Computed values

GGA-PBEsol predicts that the cesium silver tantalum sulfide Cs2AgTaS4 (space group Fddd) has a volume of 31.5 Å³ per atom. When it is measured, the volume is 32.40 Å³/atom (diffraction). PET-OMat-S (machine-learned potential) predicts that the tungsten silicide WSi2 (space group P6/mmm) (remark: without LO-TO splitting) has a highest zone-center phonon of 375 cm⁻¹. Experiment gives WSi2 (I4/mmm) a highest zone-centre phonon of 450 cm⁻¹ (film, Raman scattering). r²SCAN predicts that intermetallic Ni2MnHg (space group Fm-3m) has a magnetic moment of 1.28 μB per atom. GGA-PBE predicts that NaCl-type LiH (strained +1.8% in shear between [110] and [001]) has a theoretical smallest direct gap of 2.965 eV. GGA-PBE gives Ga (space group Cmce) (P = 4 GPa) a volume of 18.9 Å³ per atom. Experiment gives Ga (Cmce) at ambient pressure a volume of 19.47 Å³/atom (diffraction). rev-vdW-DF2 predicts that WMoTe4 (space group P-6m2) (+1.5% biaxial strain in the (0001) plane) has a strain normal to the (0001) plane of -0.769 %. WC predicts that L12 Fe3Pt (space group Pm-3m) has a magnetic moment of 1.99 μB per atom. Experiment gives it a saturation moment per atom of 2.2 μB (Cu3Au (L1_2) type, ordered, extrapolated to 0 K, magnetization). TPSS predicts that CsPbBr2I (space group Pmmm) (remark: doubtful: it includes the strain energy of another functional's geometry) has a formation energy of -1.27 eV per atom. PBE+U gives the potassium sodium manganese oxide K2NaMn2O4 (space group Fddd) a volume of 16.5 Å³ per atom. PET-OMat-S+D3(BJ) (machine-learned potential) predicts that Te-I (-0.8% biaxial strain parallel to (0001)) has a lowest optical phonon at the zone centre (negative if imaginary) of 80.43 cm⁻¹. GFN1-xTB (tight binding) predicts that SnSi4C5 (space group I-4m2) (strained +1.12% in shear between [110] and [001]) has a hole mass (harmonic mean over directions) of 0.791 m_e, an energy relative to the unstrained cell of 0.649 meV/atom and a shear stress of 1.589 GPa. GGA-PBEsol predicts that SnMnNP (space group P3m1) (uniaxial strain ∥ [1-100]: +0.5%) has a mean transverse strain of -0.121 %. GGA-PBEsol gives the calcium titanium sulfide CaTi2S4 (space group P2/m) a formation energy of -1.67 eV per atom. GGA-PBEsol gives GeSi3O8 (space group Immm) a volume of 8.2 Å³ per atom. LDA predicts that FeB-type TiSi (space group Pnma) (uniaxial strain ∥ [010]: +2%) has a density of states within about 0.2 eV of the Fermi level of 0.282 states/eV per atom, an energy relative to the unstrained cell of 3.620 meV/atom and a uniaxial stress, positive in tension of 4.544 GPa. r²SCAN predicts that PbTeO3 (space group P2_1/m) (uniaxial strain ∥ [010]: +1%) has an electron effective mass of 1.54 electron masses. GGA-PBEsol predicts that SrAg4AsSb (space group R3m) (-0.8% uniaxial strain along [0001]) has a mean transverse strain of 0.141 %. r²SCAN gives Zr3HfCN3 (space group P3m1) (strained +1.5% in shear between [1-100] and [0001]) a density of states within about 0.2 eV of the Fermi level of 0.254 states/eV per atom, an energy relative to the unstrained cell of 0.977 meV/atom and a shear stress of 1.729 GPa. SCAN gives rock-salt InAs (space group Fm-3m) (+0.8% biaxial strain parallel to (111)) a volume of 22.9 Å³ per atom. In experiments on unstrained InAs (F-43m), the volume is 27.79 Å³/atom (diffraction). LDA gives W3Ge2Si4 (space group Cm) (+2.25% biaxial strain parallel to (100), zero out-of-plane strain) an energy relative to the unstrained cell of 22.43 meV/atom and a mean in-plane stress, positive in tension of 11.67 GPa. r²SCAN predicts that SiSn (space group Cm) (remark: doubtful: the gap is so narrow that the bands may be crossed or inverted) has a theoretical band gap of 0.12 eV. GGA-PBEsol gives the aluminum gallium oxide AlGaO3 (space group R3c) a volume of 9.1 Å³ per atom. B3PW91 predicts that 1T-SnSe2 (space group P-3m1) (uniaxial strain ∥ [1-100]: +1.5%) has a theoretical band gap of 1.23 eV. Measurements on unstrained SnSe2 (trigonal, P-3m1) find a band gap of 0.97 eV (indirect). HSE06@PBE predicts that Tl6SiGeF14 (space group Cmmm) (P = 3 GPa) has a theoretical band gap of 4.48 eV.